In experiments on LiInS2 (Pna21), the refractive index is 2.0703 (single crystal, at 10000 nm, greatest principal value, as-grown). Within GGA-PBEsol, lithium thioindate (space group P3m1) (remark: doubtful) is found to have a mean high-frequency relative permittivity of 5.462 and a long-wavelength refractive index n∞ averaged over polarisation directions of 2.337.
Within r²SCAN, Pd3Cu3Sn2 (space group R-3m) (remark: doubtful: it includes the strain energy of another functional's geometry) is found to have a formation energy from the elements of -0.2 eV per atom.
Ni6CdAlC2 (space group P4/mmm) was studied in GGA-PBE, where its density equals 7.703 g/cm³, its ⟨dNN⟩ equals 2.054 Å, its length of lattice vector a equals 3.812 Å, its c-axis lattice parameter equals 7.647 Å and its average Cd-site bond length (12 nearest neighbors) equals 2.783 Å.
FeNi (space group P4/mmm) (on the lattice of FePt) was studied in GGA-PBEsol (remark: without LO-TO splitting), where its maximum zone-center phonon frequency (no LO-TO splitting) equals 177 cm-1.
Within PET-MAD-S 1.6+D3(BJ) (machine-learned potential), C1 O4 Sn1 (space group Cc) (ε_biax = -2% in the (001) plane) is found to have a volume per atom of 11 Å³/atom.
Measurements on LaScO3 (Pnma) find a volume of 13.31 Å³/atom (diffraction). Within PET-OMat-S (machine-learned potential), cubic perovskite lanthanum scandate is found to have a volume per atom of 14 Å³/atom.
Within GGA-PBE, ordered In₀.₅GaAl₀.₅O₃ (space group R3) (ε_biax = +1% in the (0001) plane) is found to have a volume per atom of 11 Å³/atom.
Within GGA-PBE, phenacite-type germanium nitride ((0001) biaxial strain, ε∥ = +1.5%, ε⊥ = 0) is found to have a calculated band gap of 1.6 eV.
Within GGA-PBE, beta-silicon carbide (remark: doubtful: it includes the strain energy of another functional's geometry) is found to have an energy relative to the R3m phase of 0.32 meV atom⁻¹.
Within LDA, La2FeCoSi2 (space group P-4m2) (-1.5% biaxial strain in the (001) plane) (remark: doubtful: the average over energy may be far from the value at the Fermi level itself, and can even change the other way) is found to have a density of electronic states g(E) within roughly 0.2 eV on either side of the Fermi level of 0.478 states/eV per atom.
Cd1 Cs4 F12 Ni3 (space group R-3m) was studied in r²SCAN, where its formation energy from the elements equals -2.6 eV per atom.
Ge2 Ni1 Pd2 Ru1 (space group P-4m2) was studied in GGA-PBEsol, where its density of electronic states g(E) within roughly 0.2 eV on either side of the Fermi level equals 0.759 states/eV per atom.
In experiments on unstrained LuSi2 (P6/mmm), the volume is 16.31 Å³/atom (diffraction). Within MACE-MPA-0 (machine-learned potential), lutetium disilicide (space group P6/mmm) (ε_biax = +1.5% in the (0001) plane) is found to have a volume per atom of 18 Å³/atom.
Within LDA, Bi2 O6 Ru1 Ti1 (space group R3) is found to have a volume per atom of 12 Å³/atom.
Within SCAN, ordered Si₁.₅Ge₀.₅C (space group P3m1) (pressurized to 1.5 GPa) is found to have a density of electronic states g(E) within roughly 0.4 eV on either side of the Fermi level of 0.172 states/eV per atom.
Within r²SCAN, Mo1 Nb1 Si4 (space group Cmme) is found to have a calculated band gap of 0.0 eV.
When MgF2 (P42/mnm) is measured, the volume is 10.87 Å³/atom (diffraction). Within PBE+D3(BJ), magnesium fluoride (space group P-3m1) is found to have a volume per atom of 12 Å³/atom.
Within AM05, As1 La1 S3 (space group P2₁/m) is found to have a calculated minimum vertical band gap of 1.236 eV.
Fe1 Mg3 O8 Si2 (space group Pmc2₁) (under uniaxial strain of +1.5% in the [010] direction) was studied in GGA-PBEsol (remark: doubtful: the gap is so narrow that the bands may be inverted), where its CBM effective mass equals 3.66 m_e.
Measurements on FeAsS (P21/c) find a = 5.761, b = 5.684, c = 5.767 Å (single crystal, 298 K, single-crystal X-ray diffraction, on the paper's own axes) and a density of 6.05 g/cm³ (arsenopyrite, natural mineral, given as specific gravity). Within GGA-PBEsol, arsenopyrite (iron arsenic sulfide) is found to have a length of lattice vector a of 5.663 Å, a unit-cell edge length b of 5.592 Å, a c-axis lattice parameter of 5.684 Å, a density of 6.488 g/cm³, a ⟨dNN⟩ of 2.223 Å and a lattice parameter β (conventional cell) of 112.2 degrees.
Al1 Be1 (space group P-6m2) (pressurized to 2 GPa) was studied in LDA, where its length of lattice vector a equals 2.674 Å, its c-axis lattice parameter equals 3.916 Å, its density equals 2.464 g/cm³, its ⟨dNN⟩ equals 2.494 Å, its shortest center-to-vertex distance in the Be coordination polyhedron equals 2.494 Å and its d_max from Be to its first coordination shell equals 2.674 Å.
Re1 S2 Se2 Ta1 (space group P-6m2) was studied in rev-vdW-DF2, where its formation energy from the elements equals -0.7 eV per atom.
Measurements on unstrained Al2O3 (phase not stated) find a band gap of 9.0 eV (approximate). aluminum oxide (space group R3m) (under uniaxial strain of -2.4% in the [0001] direction) was studied in PBE+D4, where its calculated band gap equals 4.2 eV.
ScInAlN3 (space group P3m1) was studied in PET-OMAD-S (machine-learned potential), where its G_Hill equals 120.0 GPa, its Hill Young's modulus EH equals 302.3 GPa, its elastic stiffness constant C11 equals 388.8 GPa, its elastic stiffness constant C12 equals 135.8 GPa, its elastic stiffness constant C13 equals 101.9 GPa and its elastic stiffness constant C33 equals 432.0 GPa.
GeSi2C2Sn (space group P3m1) was studied in LDA, where its density of electronic states g(E) within roughly 0.2 eV on either side of the Fermi level equals 0.141 states/eV per atom.
Within GGA-PBEsol, S5 Ta1 V1 (space group Amm2) is found to have a volume per atom of 23 Å³/atom.
hexagonal Ni₂In (space group P6₃/mmc) was studied in GGA-PBEsol, where its formation energy from the elements equals 0.0 eV per atom.
Al2 Pb1 (space group Fm-3m) was studied in r²SCAN, where its density equals 5.404 g/cm³, its ⟨dNN⟩ equals 2.965 Å, its length of lattice vector a equals 6.847 Å and its average Al-site bond length (4 nearest neighbors) equals 2.965 Å.
ordered Hf₀.₂₅Ti₀.₂₅Zr₀.₅O₂ (space group P-1) (ε_biax = -1.5% in the (001) plane) was studied in r²SCAN, where its length of lattice vector a equals 4.729 Å, its unit-cell edge length b equals 5.644 Å, its c-axis lattice parameter equals 5.781 Å, its density equals 6.237 g/cm³, its ⟨dNN⟩ equals 2.008 Å and its shortest center-to-vertex distance in the O coordination polyhedron equals 1.970 Å.
Al2Ge2O5 (space group P-3m1) was studied in rVV10, where its density equals 4.500 g/cm³, its ⟨dNN⟩ equals 2.087 Å, its length of lattice vector a equals 3.020 Å, its c-axis lattice parameter equals 13.04 Å and its average Al-site bond length (3 nearest neighbors) equals 1.856 Å.
Within MACE-MPA-0+D3(BJ) (machine-learned potential), LaP5 (space group P21/m) (-0.75% biaxial strain in the (001) plane) (remark: doubtful: it relaxed to a cell whose proportions differ from the given one's by over 8%) is found to have a volume per atom of 19 Å³/atom.
Within GGA-PBEsol, ordered AlAs₀.₅Sb₀.₅ (space group P3m1) (ε_biax = -2% in the (0001) plane) is found to have a strain energy of 9.065 meV atom⁻¹ and a mean biaxial stress (tension positive) of -2.834 GPa.